r²SCAN predicts that Zn6Zr4NbTi (space group I4/mmm) has a volume of 17.4 Å³ per atom.

GGA-PBEsol predicts that YSc2InN4 (space group P4mm) has a volume of 12.4 Å³ per atom.

OFR2 gives ordered Mg0.5Zn0.5Te (space group Pmc21) (+1.2% biaxial strain in the (100) plane) a volume of 30.7 Å³ per atom.

GGA-PBEsol predicts that ordered CdI0.5Cl2.5 (space group C2) has a volume of 35.0 Å³ per atom.

HSE gives YSm2Mg (space group P4mm) a volume of 37.9 Å³ per atom.

GGA-PBEsol gives delafossite cuprous aluminate (space group R-3m) (-2% biaxial strain in the (11-20) plane) a volume of 9.7 Å³ per atom. When unstrained CuAlO2 (R-3m) is measured, the volume is 10.04 Å³/atom (diffraction).

SOGGA11 predicts that TiSi2C3 (space group P63mc) has a volume of 11.2 Å³ per atom.

HSE gives BaCaMg (space group I4mm) (+2% biaxial strain in the (110) plane) a volume of 44.3 Å³ per atom.

HSEsol predicts that GaZnTi2 (space group P4/mmm) has a volume of 15.0 Å³ per atom.

GGA-PBEsol predicts that Hf4N4SO (space group Cmmm) has a volume of 18.4 Å³ per atom.

r²SCAN predicts that Zn3PbS4 (space group P-43m) has a volume of 23.1 Å³ per atom.

LDA gives ZnCd2MgO4 (space group Amm2) a volume of 13.4 Å³ per atom.

GGA-PBEsol predicts that PbSnGe3Si3 (space group Pm) has a volume of 25.0 Å³ per atom.

GFN1-xTB (tight binding) predicts that silicon carbide (space group C2/m) (-3.6% uniaxial strain along [100]) has a volume of 11.3 Å³ per atom. As measured, unstrained SiC (24-layer polytype, R3m) has a volume of 10.37 Å³/atom (diffraction).

WC gives GeSi5C6 (space group Pmm2) a volume of 10.7 Å³ per atom.

r2SCAN+SOC gives Al9RhMo2 (space group P312) a volume of 14.9 Å³ per atom.

LDA gives Ga4V2Sc (space group I4/mmm) a volume of 14.7 Å³ per atom.

vdW-DF3-opt1 predicts that Au2Cs3Cl (space group Immm) has a volume of 42.7 Å³ per atom.

PET-OMat-S (machine-learned potential) gives TiAgZnAl (space group Pmmm) a volume of 16.2 Å³ per atom.

GGA-PBEsol predicts that tungsten mononitride (space group P63mc) has a volume of 10.0 Å³ per atom. Experiment gives WN (P-6m2) a volume of 10.23 Å³/atom (diffraction).

GGA-PBEsol predicts that PbSn6Si3 (space group R3m) has a volume of 30.6 Å³ per atom.

r²SCAN gives SnCd2Se4 (space group I-42m) a volume of 30.0 Å³ per atom.

HSE gives MgAl2Se4 (space group I-42m) (+1.5% biaxial strain in the (001) plane) a volume of 25.8 Å³ per atom.

HSE gives V6In2N (space group Fm-3m) a volume of 13.5 Å³ per atom.

HSE gives Ag2RhTi (space group I4/mmm) (at 4.5 GPa) a volume of 15.2 Å³ per atom.

r2SCAN+D3(BJ) gives β-arsenic tritelluride (space group R-3m) (-1.6% biaxial strain in the (0001) plane) a volume of 27.7 Å³ per atom. In experiments on unstrained As2Te3 (C2/m), the volume is 28.35 Å³/atom (300 K, diffraction).

SCAN predicts that Ir2RuNb (space group P4/mmm) has a volume of 14.4 Å³ per atom.

PET-OMat-S (machine-learned potential) gives ordered Ga0.5Al0.5Bi (space group I-42d) a volume of 33.8 Å³ per atom.

GGA-PBEsol predicts that NbTi3CN3 (space group Pmm2) has a volume of 9.8 Å³ per atom.

r2SCAN+D3(BJ) predicts that HgO (space group P3221) (+4.5% biaxial strain in the (11-20) plane) has a volume of 17.1 Å³ per atom. When unstrained HgO (Imm2) is measured, the volume is 16.13 Å³/atom (diffraction).

GGA-PBEsol gives Al2InAsSb2 (space group P3m1) a volume of 28.7 Å³ per atom.

SevenNet-l3i5+D3(BJ) (machine-learned potential) predicts that Ag2Mg2RbKTe4 (space group C222) has a volume of 30.2 Å³ per atom.